{"compound": "tetragonal Mn3FeNi2", "space_group": "P4/mmm, tetragonal", "system": "(110) in-plane biaxial strain of -1.5%", "method": "PBEsol", "mean density of states in a window of roughly ±0.2 eV centred on EF [states/eV per atom]": 0.981, "spin polarization P close to the Fermi level [%]": 7.67, "highest spin moment of any atom [Bohr magnetons]": 3.328, "energy difference ΔE with respect to the unstrained lattice [meV/atom]": 5.998, "average of the two in-plane principal stresses (tension taken as positive) [GPa]": -5.665}
{"compound": "CsKH2", "space_group": "R3m", "method": "PBEsol", "cell volume per atom [Å³/atom]": 26}
{"compound": "monoclinic HfZrTiS6", "space_group": "Cm, monoclinic", "system": "-1.2% axial strain in the [010] direction", "method": "TASK", "calculated lowest direct band-gap energy E_dir [eV]": 1.041}
{"compound": "orthorhombic In3GaSe4", "space_group": "Cmcm, orthorhombic", "method": "r2SCAN", "directional harmonic mean hole mass ⟨1/mh*⟩⁻¹ [m_e]": 0.447}
{"compound": "Cu2CdSiS4", "space_group": "Pmn21", "system": "at 7.5 GPa", "method": "HSE06", "calculated band gap Eg [eV]": 2.6, "experimental value": "Cu2CdSiS4 (wurtz-stannite, Pmn21) at ambient pressure: band gap = 2.45 eV (300 K, indirect)"}
{"compound": "tetragonal Cu2NiPt", "space_group": "P4/mmm, tetragonal", "system": "cell parameters taken from Cu2NiCo", "method": "PBEsol+SOC", "remark": "doubtful: the average over energy may be far from the value at the Fermi level itself, and can even change the other way", "mean density of states in a window of roughly ±0.2 eV centred on EF [states/eV per atom]": 0.938}
{"compound": "tetragonal KGaGeS4", "space_group": "I-4, tetragonal", "method": "HISS", "cell volume per atom [Å³/atom]": 26}
{"compound": "rhombohedral In3Ga2P2Sb3", "space_group": "R3m, rhombohedral", "method": "HSE06", "cell volume per atom [Å³/atom]": 29}
{"compound": "hexagonal CdMgO2", "space_group": "P63/mmc, hexagonal", "method": "r²SCANh", "cell volume per atom [Å³/atom]": 16}
{"compound": "trigonal AgTlGeF6", "space_group": "P312, trigonal", "method": "PBEsol", "electron effective mass m* [m_e]": 0.61}
{"compound": "LiScTe2", "space_group": "P3m1", "method": "PBEsol", "ΔHf [eV per atom]": -1.1}
{"compound": "tetragonal GaAsO4", "space_group": "I-4, tetragonal", "method": "TASK", "directional harmonic mean hole mass ⟨1/mh*⟩⁻¹ [m_e]": 4.274}
{"compound": "monoclinic SnSi3Ge6", "space_group": "Cm, monoclinic", "system": "[010]–[100] shear strain: +2.25%", "method": "WC", "remark": "doubtful: the gap is so narrow that the bands may be crossed or inverted", "calculated band gap Eg [eV]": 0.1}
{"compound": "tetragonal CaCo2SiSn", "space_group": "I4mm, tetragonal", "method": "MACE-MPA-0 (machine-learned potential)", "VRH shear modulus G [GPa]": 48.14, "polycrystalline Young's modulus (Hill) [GPa]": 125.3, "second-order elastic constant C11 [GPa]": 159.5, "second-order elastic constant C12 [GPa]": 61.67, "second-order elastic constant C13 [GPa]": 88.16, "second-order elastic constant C33 [GPa]": 156.8}
{"compound": "monoclinic In5N2PAs2", "space_group": "Cm, monoclinic", "method": "SevenNet-l3i5 (machine-learned potential)", "cell volume per atom [Å³/atom]": 23}
{"compound": "cubic Nb6RuIr", "space_group": "Pm-3, cubic", "method": "LDA", "ΔHf [eV per atom]": -0.3}
{"compound": "cubic PdSn2", "space_group": "Fm-3m, cubic", "method": "HSEsol", "cell volume per atom [Å³/atom]": 22, "experimental value": "PdSn2 (I41/acd): volume = 21.37 Å³/atom (diffraction)"}
{"compound": "monoclinic MoAs2", "space_group": "C2/m, monoclinic", "system": "pressurized to 5 GPa", "method": "r2SCAN", "unit-cell edge length a [Å]": 8.990, "lattice parameter b [Å]": 3.283, "unit-cell edge length c [Å]": 7.674, "ρ [g/cm3]": 8.268, "average nearest-neighbor distance [Å]": 2.519, "shortest Mo nearest-neighbour distance [Å]": 2.555, "experimental value": "MoAs2 (C2/m): a = 9.064, b = 3.295, c = 7.715 Å (on the paper's own axes)"}
{"compound": "BiGaTe3", "space_group": "Cmc21", "method": "r²SCAN+D3(BJ)", "directional harmonic mean hole mass ⟨1/mh*⟩⁻¹ [m_e]": 0.673}
{"compound": "tetragonal La4Ru4Si3Ge", "space_group": "I4mm, tetragonal", "system": "pressurized to 1.5 GPa", "method": "OFR2", "calculated band gap Eg [eV]": 0.0}
{"compound": "tetragonal PbSnSe2", "space_group": "P4/mmm, tetragonal", "system": "(001) in-plane biaxial strain of +0.8%", "method": "PBEsol", "energy difference ΔE with respect to the unstrained lattice [meV/atom]": 1.538, "average of the two in-plane principal stresses (tension taken as positive) [GPa]": 1.136}
{"compound": "cubic TiFeCoGa", "space_group": "F-43m, cubic", "system": "cell parameters taken from TiFeCoAl", "method": "r2SCAN", "highest spin moment of any atom [Bohr magnetons]": 0.001}
{"compound": "rhombohedral LiLuSiCO6", "space_group": "R3, rhombohedral", "method": "LDA", "ΔHf [eV per atom]": -2.7}
{"compound": "rhombohedral RbLi2SbBr6", "space_group": "R-3, rhombohedral", "system": "(0001) in-plane biaxial strain of -1.6%", "method": "r2SCAN", "cell volume per atom [Å³/atom]": 34}